Relaxed structures from a DFT study of interstitial Ti in MoTe2 (P63/mmc)

They can include metastable forms and reference structures, such as a clean host or a free molecule. Learned potentials proposed many of the starting structures, and made any amorphous part.

A periodic cell (Mo38Te76Ti, charge -1, atomic moments summing to 0.8 μB), relaxed in r2SCAN+rVV10:
115
Lattice="-12.3977 -9.2029 0 -14.1688 6.1353 0 -7.0844 0 -14.1809" pbc="T T T"
Te -19.487 -5.111 -12.453
Te -17.705 -8.183 -12.442
Te -26.572 -5.115 -12.429
Te -23.038 -5.117 -12.437
Te -15.93 -5.115 -12.43
Te -14.162 -2.051 -12.425
Te -10.626 -2.053 -12.421
Te -28.333 -2.046 -12.427
Te -24.807 -2.038 -12.422
Te -21.26 -2.036 -12.44
Te -17.709 -2.04 -12.442
Te -26.568 1.024 -12.415
Te -23.032 1.028 -12.424
Te -19.484 1.019 -12.444
Te -15.936 1.027 -12.432
Te -12.394 1.019 -12.436
Te -8.857 1.016 -12.438
Te -21.249 4.084 -12.43
Te -17.709 4.088 -12.436
Mo -19.479 -7.158 -10.651
Mo -21.261 -4.089 -10.651
Mo -17.716 -4.089 -10.651
Mo -15.941 -7.161 -10.636
Mo -28.339 -4.094 -10.631
Mo -24.799 -4.09 -10.634
Mo -14.171 -4.089 -10.621
Mo -26.572 -1.021 -10.618
Mo -23.028 -1.022 -10.634
Mo -19.485 -1.021 -10.643
Mo -15.939 -1.021 -10.639
Mo -12.394 -1.02 -10.631
Mo -8.852 -1.025 -10.634
Mo -24.796 2.045 -10.616
Mo -21.248 2.039 -10.636
Mo -17.715 2.042 -10.641
Mo -14.162 2.041 -10.635
Mo -10.628 2.043 -10.637
Mo -19.479 5.115 -10.639
Te -19.49 -5.112 -8.857
Te -17.717 -2.045 -8.852
Te -17.714 -8.177 -8.841
Te -23.023 -5.112 -8.842
Te -15.957 -5.114 -8.842
Te -12.403 -5.11 -8.816
Te -28.345 -2.05 -8.83
Te -24.794 -2.049 -8.83
Te -21.254 -2.05 -8.845
Te -14.171 -2.035 -8.833
Te -10.622 -2.038 -8.828
Te -23.015 1.018 -8.832
Te -19.48 1.016 -8.84
Te -15.941 1.025 -8.843
Te -12.392 1.02 -8.831
Te -8.848 1.028 -8.847
Te -21.245 4.087 -8.841
Te -17.717 4.084 -8.843
Te -14.165 4.084 -8.838
Te -17.844 -3.973 -5.438
Te -14.327 -3.967 -5.383
Te -10.411 -4.017 -5.412
Te -22.988 -0.989 -5.366
Te -5.185 -0.963 -5.353
Te -16.032 -0.943 -5.421
Te -8.64 -0.911 -5.43
Te -15.861 4.963 -5.447
Te -19.386 -7.093 -5.339
Te -15.793 -7.1 -5.258
Te -24.764 -4.147 -5.336
Te -21.274 -4.071 -5.334
Te -26.47 -1.105 -5.32
Te -19.508 -0.961 -5.341
Te -14.098 1.97 -5.343
Te -10.557 2.011 -5.349
Te -21.165 2.12 -5.339
Te -17.67 2.072 -5.344
Te -12.305 -1.122 -5.239
Mo -14.005 -8.544 -3.545
Mo -13.849 -5.939 -3.544
Mo -23.001 -5.164 -3.545
Mo -8.708 -5.113 -3.545
Mo -19.469 -5.045 -3.544
Mo -16.221 -4.861 -3.543
Ti -12.268 -3.544 -3.544
Mo -24.65 -2.104 -3.545
Mo -21.259 -2.01 -3.545
Mo -17.749 -1.992 -3.545
Mo -14.404 -1.898 -3.544
Mo -10.205 -1.925 -3.545
Mo -6.955 -1.945 -3.545
Mo -15.922 1.024 -3.545
Mo -12.315 0.995 -3.545
Mo -19.433 1.079 -3.545
Mo -8.736 1.061 -3.545
Mo -5.236 1.058 -3.544
Mo -14.157 4.004 -3.545
Mo -17.615 4.111 -3.545
Te -12.304 -1.122 -1.851
Te -12.299 -7.241 -1.769
Te -15.791 -7.101 -1.83
Te -24.763 -4.147 -1.755
Te -21.274 -4.071 -1.756
Te -6.996 -4.016 -1.751
Te -6.991 2.11 -1.75
Te -17.845 -3.971 -1.651
Te -14.326 -3.967 -1.704
Te -10.41 -4.015 -1.677
Te -22.989 -0.989 -1.724
Te -19.509 -0.96 -1.749
Te -5.187 -0.964 -1.736
Te -16.033 -0.943 -1.669
Te -8.641 -0.912 -1.66
Te -14.098 1.969 -1.747
Te -10.557 2.011 -1.742
Te -17.67 2.073 -1.746
Te -15.861 4.964 -1.642

A periodic cell (Mo38Te76Ti, charge +1, atomic moments summing to 2.6 μB), relaxed in r2SCAN+rVV10:
115
Lattice="-12.3977 -9.2029 0 -14.1688 6.1353 0 -7.0844 0 -14.1809" pbc="T T T"
Te -26.575 -5.105 -12.417
Te -23.028 -5.105 -12.42
Te -19.482 -5.123 -12.41
Te -15.934 -5.102 -12.421
Te -17.709 -2.053 -12.425
Te -28.331 -2.042 -12.417
Te -24.795 -2.039 -12.433
Te -21.253 -2.049 -12.42
Te -14.158 -2.033 -12.423
Te -10.614 -2.033 -12.406
Te -26.559 1.034 -12.419
Te -23.028 1.024 -12.421
Te -19.482 1.019 -12.421
Te -15.951 1.03 -12.422
Te -12.405 1.028 -12.418
Te -17.722 4.1 -12.404
Te -17.712 -8.178 -12.307
Te -8.852 1.024 -12.309
Te -21.252 4.095 -12.305
Mo -15.908 -7.134 -10.605
Mo -28.347 -4.087 -10.612
Mo -24.792 -4.078 -10.629
Mo -21.248 -4.095 -10.618
Mo -17.714 -4.095 -10.618
Mo -14.168 -4.078 -10.627
Mo -26.559 -1.022 -10.628
Mo -23.032 -1.019 -10.63
Mo -19.476 -1.023 -10.629
Mo -15.94 -1.021 -10.632
Mo -12.389 -1.017 -10.615
Mo -21.253 2.011 -10.606
Mo -14.173 2.046 -10.626
Mo -24.79 2.058 -10.615
Mo -17.718 2.052 -10.616
Mo -10.657 2.066 -10.606
Mo -19.482 -7.109 -10.543
Mo -8.891 -1.041 -10.54
Mo -19.443 5.093 -10.541
Te -17.686 -8.161 -8.783
Te -23.033 -5.095 -8.818
Te -19.481 -5.068 -8.783
Te -15.928 -5.092 -8.818
Te -12.399 -5.108 -8.833
Te -10.661 -2.06 -8.78
Te -28.32 -2.037 -8.817
Te -24.793 -2.039 -8.828
Te -21.255 -2.037 -8.836
Te -17.706 -2.041 -8.831
Te -14.173 -2.036 -8.829
Te -23.031 1.012 -8.817
Te -19.477 1.006 -8.816
Te -15.942 1.019 -8.833
Te -12.413 1.029 -8.815
Te -8.88 1.041 -8.78
Te -21.252 4.063 -8.778
Te -17.677 4.07 -8.779
Te -14.163 4.095 -8.831
Te -15.974 -7.138 -5.401
Te -12.399 -7.13 -5.402
Te -24.771 -4.109 -5.401
Te -21.238 -4.097 -5.366
Te -14.174 -4.074 -5.365
Te -10.62 -4.08 -5.364
Te -22.99 -1.008 -5.401
Te -19.478 -1.032 -5.352
Te -15.944 -1.027 -5.35
Te -8.858 -1.028 -5.352
Te -5.331 -1.031 -5.364
Te -17.723 2.024 -5.363
Te -14.17 2 -5.398
Te -10.618 2.027 -5.363
Te -15.965 5.094 -5.398
Te -19.488 -7.163 -5.35
Te -17.709 -4.087 -5.348
Te -12.396 -1.03 -5.345
Te -21.252 2.04 -5.349
Mo -14.208 -8.161 -3.64
Mo -22.994 -5.133 -3.574
Mo -19.478 -5.113 -3.556
Mo -15.933 -5.12 -3.565
Mo -12.398 -5.079 -3.575
Mo -8.861 -5.125 -3.566
Mo -21.261 -2.051 -3.566
Mo -24.759 -2.026 -3.641
Mo -14.175 -2.044 -3.552
Mo -10.619 -2.049 -3.551
Mo -7.092 -2.046 -3.553
Mo -19.483 1.01 -3.554
Mo -15.937 1.027 -3.563
Mo -12.403 1.028 -3.563
Mo -8.859 1.01 -3.552
Mo -5.304 1.019 -3.568
Mo -14.169 4.042 -3.638
Mo -17.743 4.066 -3.576
Mo -17.711 -2.047 -3.549
Te -12.399 -7.162 -1.876
Te -24.799 -4.091 -1.872
Te -15.939 5.111 -1.874
Te -15.929 -7.168 -1.777
Te -21.245 -4.096 -1.763
Te -17.7 -4.098 -1.759
Te -14.169 -4.086 -1.76
Te -10.623 -4.092 -1.76
Te -7.092 -4.102 -1.762
Te -23.037 -1.034 -1.775
Te -19.493 -1.034 -1.758
Te -15.942 -1.014 -1.756
Te -12.398 -1.018 -1.761
Te -5.32 -1.027 -1.764
Te -17.717 2.034 -1.76
Te -10.622 2.037 -1.761
Te -7.076 2.037 -1.765
Te -14.168 2.055 -1.771
Te -8.856 -1.029 -1.747
Ti 0 0 0

A periodic cell (Mo38Te76Ti, charge +3, atomic moments summing to 0.9 μB), relaxed in r2SCAN+rVV10:
115
Lattice="-12.3977 -9.2029 0 -14.1688 6.1353 0 -7.0844 0 -14.1809" pbc="T T T"
Ti -7.097 -0.008 -14.148
Te -17.667 -8.151 -12.38
Te -26.57 -5.099 -12.417
Te -23.04 -5.079 -12.42
Te -19.474 -5.084 -12.42
Te -15.917 -5.082 -12.417
Te -28.307 -2.035 -12.417
Te -24.794 -2.038 -12.42
Te -21.25 -2.048 -12.414
Te -17.699 -2.045 -12.413
Te -14.164 -2.029 -12.416
Te -10.638 -2.047 -12.426
Te -26.557 1.034 -12.418
Te -23.032 0.999 -12.426
Te -19.467 0.993 -12.416
Te -15.947 1.027 -12.413
Te -12.427 1.035 -12.425
Te -8.885 1.083 -12.386
Te -21.219 4.035 -12.384
Te -17.687 4.084 -12.419
Mo -19.472 -7.119 -10.611
Mo -15.906 -7.133 -10.618
Mo -28.337 -4.078 -10.615
Mo -24.799 -4.077 -10.618
Mo -21.251 -4.093 -10.615
Mo -17.701 -4.09 -10.613
Mo -14.154 -4.073 -10.618
Mo -26.553 -1.011 -10.618
Mo -23.023 -1.025 -10.618
Mo -19.475 -1.032 -10.615
Mo -15.935 -1.015 -10.614
Mo -12.387 -1.004 -10.622
Mo -8.861 -1.024 -10.637
Mo -21.253 2.009 -10.624
Mo -24.778 2.053 -10.622
Mo -17.717 2.051 -10.614
Mo -14.175 2.057 -10.619
Mo -10.66 2.07 -10.628
Mo -19.447 5.106 -10.612
Te -17.695 -8.167 -8.827
Te -23.033 -5.104 -8.817
Te -19.475 -5.101 -8.808
Te -15.919 -5.098 -8.816
Te -12.384 -5.098 -8.821
Te -28.323 -2.03 -8.817
Te -24.792 -2.039 -8.814
Te -21.253 -2.047 -8.818
Te -17.702 -2.043 -8.814
Te -14.157 -2.03 -8.819
Te -10.613 -2.031 -8.827
Te -23.022 1.017 -8.817
Te -19.483 1.013 -8.816
Te -15.942 1.03 -8.818
Te -12.404 1.036 -8.819
Te -8.864 1.034 -8.842
Te -21.25 4.084 -8.84
Te -17.701 4.093 -8.809
Te -14.169 4.101 -8.817
Te -19.484 -7.166 -5.358
Te -15.952 -7.157 -5.369
Te -21.249 -4.103 -5.357
Te -17.71 -4.095 -5.357
Te -14.167 -4.08 -5.357
Te -10.632 -4.083 -5.359
Te -23.032 -1.029 -5.359
Te -19.492 -1.035 -5.358
Te -15.948 -1.024 -5.361
Te -12.398 -1.02 -5.357
Te -8.86 -1.025 -5.361
Te -5.328 -1.035 -5.36
Te -21.266 2.036 -5.357
Te -17.731 2.034 -5.361
Te -14.175 2.032 -5.369
Te -10.62 2.04 -5.357
Te -15.957 5.101 -5.354
Te -12.402 -7.148 -5.345
Te -24.787 -4.1 -5.343
Mo -14.201 -8.172 -3.571
Mo -19.477 -5.123 -3.556
Mo -15.935 -5.117 -3.562
Mo -12.397 -5.083 -3.552
Mo -8.873 -5.119 -3.558
Mo -21.265 -2.06 -3.558
Mo -7.098 -2.053 -3.559
Mo -24.786 -2.04 -3.557
Mo -17.716 -2.05 -3.561
Mo -14.175 -2.035 -3.559
Mo -10.629 -2.041 -3.556
Mo -19.497 1.009 -3.559
Mo -15.95 1.025 -3.564
Mo -12.4 1.027 -3.561
Mo -8.854 1.013 -3.556
Mo -5.314 1.013 -3.562
Mo -17.743 4.07 -3.559
Mo -14.177 4.056 -3.571
Mo -22.998 -5.131 -3.549
Te -15.96 -7.152 -1.761
Te -12.42 -7.126 -1.792
Te -24.78 -4.126 -1.792
Te -21.229 -4.099 -1.754
Te -17.704 -4.092 -1.762
Te -14.181 -4.065 -1.76
Te -10.62 -4.07 -1.753
Te -7.095 -4.1 -1.76
Te -23.016 -1.021 -1.756
Te -19.489 -1.035 -1.761
Te -15.951 -1.02 -1.762
Te -12.401 -1.018 -1.76
Te -8.858 -1.028 -1.756
Te -5.341 -1.03 -1.761
Te -17.733 2.019 -1.761
Te -14.176 2.023 -1.76
Te -10.615 2.019 -1.757
Te -7.081 2.034 -1.759
Te -15.974 5.091 -1.801

A periodic cell (Mo18Te36Ti, charge +4), relaxed in r2SCAN+rVV10:
55
Lattice="10.6266 0 0 5.3133 9.2029 0 0 0 14.1809" pbc="T T T"
Te 7.12 4.124 1.73
Te 1.763 1.03 1.769
Te 5.338 1.042 1.751
Te 8.911 1.031 1.766
Te 3.56 4.122 1.75
Te 10.656 4.128 1.764
Te 5.338 7.223 1.762
Te 8.891 7.184 1.768
Te 12.418 7.184 1.767
Mo 3.567 2.069 3.522
Mo 7.103 2.078 3.52
Mo 5.342 5.133 3.518
Mo 10.647 2.09 3.565
Mo 8.868 5.129 3.55
Mo 12.424 5.138 3.557
Mo 7.12 8.191 3.566
Mo 10.654 8.209 3.56
Mo 14.177 8.193 3.566
Te 1.807 1.056 5.346
Te 5.344 1.073 5.336
Te 8.87 1.056 5.345
Te 3.588 4.111 5.332
Te 7.095 4.108 5.335
Te 5.339 7.169 5.348
Te 10.653 4.128 5.36
Te 8.888 7.181 5.36
Te 12.422 7.184 5.367
Te 3.541 2.057 8.903
Te 7.107 2.061 8.917
Te 10.633 2.062 8.935
Te 5.325 5.146 8.92
Te 8.852 5.125 8.857
Te 12.41 5.125 8.869
Te 7.087 8.199 8.931
Te 10.633 8.198 8.872
Te 14.187 8.205 8.924
Mo 5.322 1.037 10.7
Mo 8.852 1.045 10.745
Mo 1.807 1.056 10.74
Mo 3.545 4.113 10.703
Mo 7.117 4.124 10.712
Mo 10.623 4.178 10.689
Mo 8.908 7.134 10.689
Mo 5.319 7.171 10.744
Mo 12.381 7.157 10.687
Te 3.579 2.077 12.513
Te 7.065 2.074 12.51
Te 10.638 2.206 12.459
Te 5.317 5.105 12.509
Te 8.863 5.131 12.53
Te 12.404 5.133 12.499
Te 7.216 8.13 12.463
Te 14.064 8.136 12.481
Te 10.637 8.191 12.491
Ti 0.029 0.034 13.925

A periodic cell (Mo18Te36Ti), relaxed in r2SCAN+rVV10 with forces of up to 0.18 eV/Å left:
55
Lattice="10.6266 0 0 5.3133 9.2029 0 0 0 14.1809" pbc="T T T"
Te 1.772 1.017 1.767
Te 5.31 1.028 1.78
Te 8.854 1.029 1.778
Te 3.534 4.086 1.78
Te 7.075 4.095 1.778
Te 10.621 4.083 1.786
Te 5.309 7.165 1.781
Te 8.846 7.16 1.783
Te 12.395 7.159 1.791
Mo 3.531 2.038 3.574
Mo 7.078 2.045 3.573
Mo 10.629 2.031 3.574
Mo 5.299 5.113 3.574
Mo 8.845 5.11 3.573
Mo 12.39 5.103 3.573
Mo 7.076 8.183 3.576
Mo 10.614 8.18 3.574
Mo 14.163 8.186 3.573
Te 1.772 1.018 5.383
Te 5.311 1.027 5.367
Te 8.854 1.029 5.368
Te 3.535 4.087 5.365
Te 7.075 4.094 5.366
Te 10.622 4.082 5.358
Te 5.308 7.165 5.366
Te 8.847 7.158 5.366
Te 12.395 7.156 5.353
Te 9.021 5.154 8.728
Te 12.332 5.198 8.748
Te 10.721 8.165 8.687
Te 5.219 5.218 8.783
Te 14.122 8.244 8.773
Te 3.659 2.097 8.95
Te 7.202 2.055 8.897
Te 10.713 2.067 8.869
Te 7.117 8.114 8.986
Mo 5.51 0.714 10.665
Mo 9.007 0.987 10.667
Mo 1.823 1.052 10.664
Mo 5.599 3.292 10.665
Mo 10.732 4.135 10.665
Mo 3.3 4.38 10.665
Ti 7.282 5.462 10.661
Mo 5.063 7.244 10.664
Mo 9.195 7.237 10.661
Mo 12.404 7.186 10.665
Te 7.118 8.112 12.338
Te 3.658 2.097 12.378
Te 7.198 2.052 12.438
Te 10.715 2.066 12.463
Te 5.218 5.22 12.544
Te 9.02 5.152 12.598
Te 12.333 5.196 12.58
Te 10.72 8.16 12.641
Te 14.122 8.24 12.558

A periodic cell (Mo38Te76Ti, charge +3, atomic moments summing to 0.9 μB), relaxed in r2SCAN+rVV10:
115
Lattice="-12.3977 -9.2029 0 -14.1688 6.1353 0 -7.0844 0 -14.1809" pbc="T T T"
Ti -30.139 -3.075 -14.116
Te -17.762 -8.133 -12.388
Te -26.535 -5.133 -12.417
Te -23.026 -5.113 -12.414
Te -19.498 -5.089 -12.424
Te -15.926 -5.098 -12.426
Te -21.249 -2.053 -12.418
Te -17.705 -2.064 -12.416
Te -14.152 -2.059 -12.415
Te -28.273 -2.047 -12.381
Te -24.756 -2.048 -12.414
Te -10.616 -2.042 -12.417
Te -26.536 1.04 -12.42
Te -23.007 1.018 -12.417
Te -19.487 0.981 -12.426
Te -15.919 0.977 -12.417
Te -12.403 1.013 -12.412
Te -8.891 1.024 -12.426
Te -17.662 4.019 -12.381
Te -21.262 4.072 -12.43
Mo -19.519 -7.141 -10.628
Mo -15.925 -7.14 -10.627
Mo -28.294 -4.115 -10.604
Mo -24.791 -4.092 -10.611
Mo -21.253 -4.091 -10.616
Mo -17.706 -4.113 -10.619
Mo -14.152 -4.107 -10.617
Mo -26.526 -1.008 -10.62
Mo -23.005 -1.025 -10.614
Mo -19.477 -1.042 -10.617
Mo -15.928 -1.049 -10.617
Mo -12.388 -1.03 -10.614
Mo -8.839 -1.016 -10.623
Mo -24.774 2.049 -10.619
Mo -21.229 2.039 -10.622
Mo -17.708 1.991 -10.625
Mo -14.171 2.036 -10.611
Mo -10.633 2.044 -10.616
Mo -19.482 5.096 -10.643
Te -17.715 -8.182 -8.852
Te -23.021 -5.115 -8.814
Te -19.486 -5.117 -8.814
Te -15.927 -5.126 -8.817
Te -12.371 -5.111 -8.817
Te -21.247 -2.054 -8.811
Te -17.704 -2.068 -8.819
Te -14.156 -2.061 -8.816
Te -28.32 -2.045 -8.831
Te -24.778 -2.042 -8.813
Te -10.608 -2.043 -8.82
Te -23.004 1.025 -8.82
Te -19.476 1 -8.816
Te -15.94 0.996 -8.817
Te -12.398 1.013 -8.815
Te -8.86 1.023 -8.817
Te -21.231 4.092 -8.831
Te -17.706 4.067 -8.839
Te -14.152 4.076 -8.803
Te -15.944 -7.155 -5.362
Te -19.476 -7.149 -5.357
Te -12.415 -7.141 -5.38
Te -24.812 -4.091 -5.359
Te -17.709 -4.095 -5.356
Te -14.169 -4.081 -5.363
Te -10.623 -4.068 -5.36
Te -23.027 -0.997 -5.359
Te -19.487 -1.016 -5.365
Te -15.951 -1.024 -5.362
Te -12.405 -1.011 -5.364
Te -8.858 -1.004 -5.358
Te -5.318 -1.013 -5.363
Te -17.725 2.048 -5.362
Te -14.19 2.044 -5.365
Te -10.632 2.049 -5.369
Te -21.26 2.067 -5.362
Te -15.955 5.11 -5.366
Te -21.246 -4.088 -5.347
Mo -14.17 -8.179 -3.569
Mo -23.034 -5.13 -3.571
Mo -15.934 -5.112 -3.56
Mo -12.395 -5.106 -3.568
Mo -8.854 -5.076 -3.556
Mo -24.828 -2.02 -3.588
Mo -21.245 -2.025 -3.567
Mo -17.724 -2.048 -3.561
Mo -14.175 -2.037 -3.565
Mo -10.633 -2.022 -3.561
Mo -7.088 -2.028 -3.559
Mo -19.5 1.028 -3.563
Mo -15.956 1.02 -3.563
Mo -12.41 1.039 -3.567
Mo -8.859 1.043 -3.56
Mo -5.312 1.025 -3.557
Mo -17.725 4.094 -3.563
Mo -14.201 4.078 -3.563
Mo -19.462 -5.118 -3.547
Te -15.935 -7.156 -1.763
Te -12.416 -7.141 -1.769
Te -24.834 -4.082 -1.809
Te -21.244 -4.095 -1.791
Te -17.685 -4.087 -1.757
Te -14.161 -4.08 -1.767
Te -10.639 -4.056 -1.766
Te -7.079 -4.06 -1.757
Te -23.051 -0.994 -1.799
Te -19.477 -1.009 -1.76
Te -15.948 -1.024 -1.765
Te -12.41 -1.007 -1.767
Te -8.859 -1.005 -1.761
Te -5.315 -1.017 -1.76
Te -17.723 2.049 -1.764
Te -14.192 2.031 -1.763
Te -10.638 2.039 -1.761
Te -7.073 2.033 -1.755
Te -15.967 5.116 -1.766

A periodic cell (Mo18Te36Ti, charge +4), relaxed in HSE06 with forces of up to 0.17 eV/Å left:
55
Lattice="10.6266 0 0 5.3133 9.2029 0 0 0 14.1809" pbc="T T T"
Ti 10.617 0.008 0.06
Te 7.093 4.099 1.723
Te 10.632 4.122 1.75
Te 1.812 1.044 1.762
Te 5.312 1.025 1.754
Te 8.811 1.049 1.764
Te 3.54 4.096 1.75
Te 5.315 7.117 1.762
Te 8.884 7.152 1.755
Te 12.376 7.151 1.755
Mo 3.552 2.055 3.518
Mo 7.063 2.073 3.512
Mo 10.625 2.068 3.503
Mo 5.324 5.087 3.511
Mo 8.84 5.102 3.524
Mo 12.403 5.113 3.533
Mo 7.102 8.169 3.509
Mo 10.63 8.191 3.538
Mo 14.144 8.167 3.51
Te 1.769 1.026 5.282
Te 5.318 1.044 5.308
Te 8.854 1.032 5.277
Te 3.556 4.093 5.305
Te 7.081 4.093 5.313
Te 10.626 4.088 5.301
Te 5.316 7.157 5.28
Te 8.851 7.16 5.304
Te 12.408 7.166 5.314
Te 3.535 2.038 8.854
Te 7.087 2.042 8.865
Te 10.623 2.051 8.888
Te 5.314 5.106 8.862
Te 8.864 5.115 8.873
Te 12.378 5.112 8.876
Te 7.09 8.17 8.887
Te 10.621 8.153 8.875
Te 14.165 8.175 8.887
Mo 1.794 1.034 10.649
Mo 5.311 1.014 10.633
Mo 3.538 4.09 10.635
Mo 7.098 4.098 10.645
Mo 5.317 7.13 10.65
Mo 8.84 1.035 10.656
Mo 10.618 4.107 10.672
Mo 8.867 7.139 10.67
Mo 12.392 7.15 10.664
Te 3.559 2.049 12.412
Te 7.06 2.048 12.414
Te 10.63 2.052 12.418
Te 5.308 5.085 12.418
Te 8.843 5.104 12.448
Te 12.404 5.106 12.424
Te 7.086 8.172 12.417
Te 10.627 8.181 12.421
Te 14.166 8.168 12.413

A periodic cell (Mo18Te36Ti, charge +4, net moment 2 μB), relaxed in HSE06:
55
Lattice="10.6266 0 0 5.3133 9.2029 0 0 0 14.1809" pbc="T T T"
Ti 15.923 9.186 0.028
Te 5.306 1.021 1.83
Te 3.534 4.089 1.829
Te 7.087 4.092 1.819
Te 10.628 4.109 1.843
Te 8.87 7.156 1.842
Te 12.388 7.156 1.839
Te 1.774 1.042 1.887
Te 8.854 1.07 1.876
Te 5.34 7.129 1.869
Mo 3.553 2.052 3.611
Mo 7.058 2.055 3.604
Mo 10.625 2.079 3.644
Mo 5.309 5.084 3.603
Mo 8.843 5.108 3.62
Mo 12.401 5.112 3.621
Mo 7.104 8.169 3.631
Mo 10.626 8.187 3.621
Mo 14.157 8.175 3.61
Te 1.783 1.032 5.388
Te 5.315 1.034 5.386
Te 8.843 1.031 5.376
Te 3.549 4.091 5.385
Te 7.076 4.087 5.383
Te 10.629 4.115 5.397
Te 5.312 7.148 5.372
Te 8.866 7.158 5.391
Te 12.41 7.169 5.383
Te 3.537 2.039 8.786
Te 7.073 2.047 8.781
Te 10.626 2.056 8.796
Te 5.312 5.092 8.779
Te 8.866 5.116 8.798
Te 12.386 5.111 8.792
Te 7.098 8.17 8.794
Te 10.622 8.167 8.79
Te 14.154 8.17 8.788
Mo 5.315 1.016 10.55
Mo 8.837 1.036 10.538
Mo 5.317 7.13 10.531
Mo 1.787 1.03 10.55
Mo 3.539 4.093 10.551
Mo 7.096 4.095 10.554
Mo 10.632 4.109 10.575
Mo 12.383 7.149 10.565
Mo 8.879 7.152 10.573
Te 3.549 2.046 12.33
Te 7.072 2.047 12.33
Te 10.611 2.048 12.306
Te 5.312 5.097 12.329
Te 12.405 5.111 12.346
Te 7.08 8.155 12.3
Te 10.632 8.184 12.345
Te 14.164 8.167 12.282
Te 8.853 5.109 12.354

A periodic cell (Mo18Te36Ti, charge +3, net moment 1 μB), relaxed in HSE06:
55
Lattice="10.6266 0 0 5.3133 9.2029 0 0 0 14.1809" pbc="T T T"
Ti 15.924 9.194 0.029
Te 1.791 1.042 1.829
Te 5.306 1.023 1.779
Te 8.836 1.072 1.817
Te 3.535 4.091 1.776
Te 7.088 4.095 1.765
Te 10.629 4.112 1.784
Te 5.34 7.12 1.816
Te 8.873 7.156 1.785
Te 12.386 7.156 1.783
Mo 7.056 2.061 3.547
Mo 5.311 5.083 3.546
Mo 14.157 8.176 3.545
Mo 3.556 2.057 3.553
Mo 10.624 2.074 3.571
Mo 8.846 5.109 3.557
Mo 12.4 5.112 3.56
Mo 7.104 8.168 3.567
Mo 10.626 8.187 3.561
Te 1.78 1.031 5.331
Te 5.314 1.034 5.336
Te 8.844 1.03 5.321
Te 3.547 4.092 5.335
Te 7.078 4.089 5.335
Te 10.628 4.106 5.34
Te 5.311 7.149 5.319
Te 8.864 7.157 5.339
Te 12.41 7.168 5.331
Te 3.535 2.038 8.837
Te 7.076 2.047 8.832
Te 10.628 2.056 8.849
Te 5.313 5.096 8.832
Te 8.865 5.116 8.848
Te 12.388 5.111 8.843
Te 7.097 8.171 8.848
Te 10.624 8.166 8.842
Te 14.158 8.171 8.843
Mo 1.785 1.028 10.615
Mo 5.314 1.016 10.61
Mo 8.837 1.036 10.603
Mo 3.54 4.091 10.612
Mo 7.093 4.094 10.616
Mo 10.631 4.112 10.634
Mo 5.318 7.131 10.6
Mo 8.878 7.148 10.633
Mo 12.383 7.146 10.624
Te 14.157 8.166 12.341
Te 3.551 2.045 12.385
Te 7.069 2.046 12.386
Te 10.61 2.057 12.36
Te 5.311 5.093 12.387
Te 8.851 5.107 12.408
Te 12.406 5.11 12.399
Te 7.088 8.152 12.36
Te 10.632 8.183 12.396

A periodic cell (Mo18Te36Ti, charge +2, net moment 2 μB), relaxed in HSE06:
55
Lattice="10.6266 0 0 5.3133 9.2029 0 0 0 14.1809" pbc="T T T"
Te 5.315 1.028 1.813
Te 3.543 4.097 1.81
Te 7.088 4.097 1.801
Te 10.628 4.099 1.818
Te 8.861 7.162 1.818
Te 12.398 7.163 1.82
Te 1.797 1.04 1.879
Te 8.831 1.041 1.874
Te 5.316 7.135 1.876
Mo 3.562 2.061 3.587
Mo 7.061 2.064 3.585
Mo 10.622 2.066 3.611
Mo 5.315 5.087 3.585
Mo 8.848 5.111 3.586
Mo 12.398 5.112 3.588
Mo 7.1 8.169 3.613
Mo 10.624 8.184 3.589
Mo 14.148 8.171 3.614
Te 1.786 1.036 5.366
Te 5.317 1.031 5.364
Te 8.843 1.036 5.368
Te 3.546 4.097 5.365
Te 7.085 4.095 5.367
Te 10.627 4.107 5.367
Te 5.315 7.146 5.369
Te 8.868 7.155 5.37
Te 12.389 7.156 5.371
Te 3.55 2.046 8.804
Te 7.071 2.048 8.804
Te 10.625 2.057 8.805
Te 5.312 5.096 8.807
Te 8.854 5.108 8.808
Te 12.393 5.106 8.809
Te 7.097 8.166 8.806
Te 10.622 8.172 8.81
Te 14.153 8.167 8.808
Mo 1.791 1.031 10.56
Mo 5.315 1.019 10.585
Mo 8.839 1.034 10.561
Mo 3.541 4.091 10.586
Mo 7.091 4.092 10.588
Mo 10.625 4.116 10.589
Mo 5.318 7.136 10.563
Mo 8.878 7.139 10.589
Mo 12.378 7.142 10.587
Te 10.624 2.067 12.298
Te 7.108 8.162 12.301
Te 14.143 8.163 12.295
Te 3.541 2.04 12.354
Te 7.079 2.041 12.356
Te 5.311 5.104 12.356
Te 8.851 5.106 12.373
Te 12.396 5.106 12.364
Te 10.625 8.175 12.362
Ti 0 0 14.179

A periodic cell (Mo18Te36Ti, charge +1, net moment 3 μB), relaxed in HSE06:
{"group": "P-1", "cell": {"a": 10.627, "b": 10.627, "c": 14.181, "alpha": 90.0, "beta": 90.0, "gamma": 120.0}, "sites": [["Mo", "2i", 0.1111, 0.0551, 0.7541], ["Mo", "2i", 0.1126, 0.3868, 0.7581], ["Mo", "2i", 0.113, 0.7255, 0.758], ["Mo", "2i", 0.2235, 0.2769, 0.2464], ["Mo", "2i", 0.2238, 0.9469, 0.2465], ["Mo", "2i", 0.2255, 0.6133, 0.2422], ["Mo", "2i", 0.4441, 0.0556, 0.754], ["Mo", "2i", 0.4445, 0.3884, 0.7541], ["Mo", "2i", 0.4463, 0.7233, 0.7536], ["Te", "2i", 0.1111, 0.3896, 0.3652], ["Te", "2i", 0.1111, 0.7214, 0.3654], ["Te", "2i", 0.1116, 0.0555, 0.3714], ["Te", "2i", 0.112, 0.0556, 0.1212], ["Te", "2i", 0.1129, 0.3876, 0.1193], ["Te", "2i", 0.113, 0.7251, 0.1191], ["Te", "2i", 0.2204, 0.6103, 0.6346], ["Te", "2i", 0.2212, 0.278, 0.6298], ["Te", "2i", 0.2213, 0.9436, 0.6295], ["Te", "2i", 0.2233, 0.9476, 0.8807], ["Te", "2i", 0.2234, 0.2759, 0.8806], ["Te", "2i", 0.2242, 0.6123, 0.8809], ["Te", "2i", 0.4442, 0.722, 0.3705], ["Te", "2i", 0.445, 0.3886, 0.1212], ["Te", "2i", 0.445, 0.0556, 0.1212], ["Te", "2i", 0.4453, 0.3892, 0.3714], ["Te", "2i", 0.4455, 0.0554, 0.3718], ["Te", "2i", 0.4478, 0.7237, 0.1195], ["Ti", "1g", 0, 0.5, 0.5]]}
